Formula & Space group & System & Functional & Remark & Result & measured \\
\hline
Al₂In₂PAs₃ & Pmm2 & - & PBE+D3(BJ) & - & calculated band gap 0.90 eV & - \\
Hg₃Cd₂ZnS₃Te₃ & Cm & neutral Te_Hg center (site 2 of 2), 36-atom host supercell & HSE & - & calculated widest gap near the Fermi level 0.556 eV; calculated gap between filled and empty levels 0.556 eV & - \\
cubic CrK₂F₆ & - & - & MACE-MPA-0 (machine-learned potential) & - & volume 17.6 Å³ per atom & - \\
RuIrCo & Imm2 & (100) surface, 6.7 Å film & GGA-PBE & - & surface energy 2.76 J/m² & - \\
ordered Ge₀.₅Si₀.₅O₂ & C222₁ & (110) slab, 5.0 Å thick layer & r²SCAN & - & mean distance to the nearest neighbour 1.650 Å; distance between the film's outermost nuclei 2.337 Å; shortest distance between two atoms 1.615 Å & - \\
LiNa₂Sb & P6₃mc & - & MACE-MPA-0+D3(BJ) (machine-learned potential) & - & volume 23.5 Å³ per atom & - \\
PbSe & - & (110)-cut slab, approximately 15 Å thick, with Cd on the outermost Pb sites & GGA-PBE & - & ionization potential 4.71 eV & - \\
Co₃Fe & C2/c & (001) slab, 8.1 Å thick layer & AM05 & doubtful: it includes the strain energy of another functional's geometry & surface energy 2.75 J/m² & - \\
Al₂CS & R3m & (11-20) slab, 6.9 Å thick layer & HSE & - & calculated band gap 1.91 eV & - \\
Co3NiSi8 & I4/mmm & neutral C interstitial, 24-atom cell & r²SCAN & - & density of states within about 0.4 eV of the Fermi level 0.169 states/eV per atom & - \\
Ti₂LaKO₆ & P4/mmm & neutral Vac_La center, 40-atom host supercell & r²SCAN & doubtful & net spin moment of the cell 3 μB & - \\
FeB & Cmcm & (001) surface, 4.4 Å film & LDA & - & density of states within about 0.2 eV of the Fermi level 0.881 states/eV per atom; spin polarisation near the Fermi level -52.90 %; largest spin moment on one atom 1.526 μB & - \\
CaCu5-type LaNi5 & P6/mmm & K substituting for La, 16.7% K & GGA-PBEsol & - & lattice constant a 4.924 Å; lattice constant c 3.910 Å; mean distance from the doped site to its 18 nearest neighbours 3.065 Å; change in volume per atom 0.166 % & - \\
Pd₃Rb₂Se₄ & Fddd & (010) slab, 11.1 Å thick layer & GGA-PBEsol & - & work function 4.19 eV & - \\
Cd3SSe2 & Cm & Br substituting for Se (site 2 of 4), 8.33% Br & r²SCAN & - & calculated widest gap near the Fermi level 1.192 eV; calculated gap between filled and empty levels 0.000 eV & - \\
MnFeNi6 & Fm-3m & Zn substituting for Mn, 1 in 4 & MACE-MPA-0 (machine-learned potential) & - & substitution energy 0.04 eV & - \\
1T-PtSe2 & P-3m1 & neutral Pt interstitial, under -2% of biaxial strain in the (0001) plane, 27-atom cell, Pt-rich & GGA-PBE & doubtful: it includes the strain energy of another functional's geometry & formation energy 2.78 eV & - \\
VTa₂CN₂ & Amm2 & (010) slab, 9.0 Å thick layer & GGA-PBE & - & surface energy 3.25 J/m² & - \\
MgGaAlO4 & Imma & Na substituting for Mg, 1 in 4 & GGA-PBE & - & substitution energy 4.58 eV & - \\
ZrHf₂C₃ & P-3m1 & neutral Vac_Zr center, 24-atom host supercell & GGA-PBEsol & - & mean outward shift of the defect site's first shell of neighbours 0.088 Å; largest shift of a host atom 0.088 Å & - \\
hexagonal Gd₂O₃ & P-3m1 & (0001) slab, 5.8 Å thick layer & LDA+U & - & largest spin moment on one atom 6.861 μB & - \\
NaGaH4 & Cmcm & Mg substituting for Na, 1 in 6 & PBEsol+D3(BJ) & - & calculated widest gap near the Fermi level 3.179 eV; calculated gap between filled and empty levels 0.000 eV & - \\
Al2PAs & Pm & neutral Al vacancy (site 2 of 6), 24-atom cell & rSCAN & doubtful: the cell, or its vacuum, may be too small for this result & calculated widest gap near the Fermi level 1.015 eV; calculated gap between filled and empty levels 0.367 eV & - \\
Ti₂CSn MAX phase & P6₃/mmc & - & GGA-PBE & - & density of states within about 0.2 eV of the Fermi level 0.475 states/eV per atom & - \\
Sn2SSe & R-3m & (11-20) surface, 4.1 Å film & r²SCAN & - & electron affinity 3.56 eV & - \\
α-InCuSe₂ & - & (110) slab, 4.1 Å thick layer & r²SCAN & - & ionization potential 5.50 eV & InCuSe2 (I-42d): ionisation energy 5.65 eV (single crystal, (011) face, photoelectron spectroscopy) \\
baddeleyite-type TiO2 & P21/c & (001) surface, 9.9 Å film & GGA-PBE & - & ionization potential 7.65 eV & TiO2 (P42/mnm): ionisation energy 7.36 eV (single crystal, (001) face, photoelectron spectroscopy) \\
Nb₂CP MAX phase & - & neutral Vac_Nb center, 32-atom host supercell & SCAN & - & density of states within about 0.4 eV of the Fermi level 0.263 states/eV per atom & - \\
NaHg & Cmcm & (001) surface, 5.3 Å film & GGA-PBE & - & surface energy 0.23 J/m² & - \\
W₃Ge₂Si₄ & C2/m & (010) slab, 4.6 Å thick layer & GGA-PBE & - & surface energy 1.95 J/m² & - \\
ordered Na₀.₅Li₀.₅S & C2/m & (010) slab, 9.2 Å thick layer & LDA & - & ionization potential 4.87 eV & - \\
vacancy-ordered double perovskite WCs₂Cl₆ & - & (110) slab, 14.3 Å thick layer & PET-OMat-S (machine-learned potential) & - & surface energy 0.07 J/m² & - \\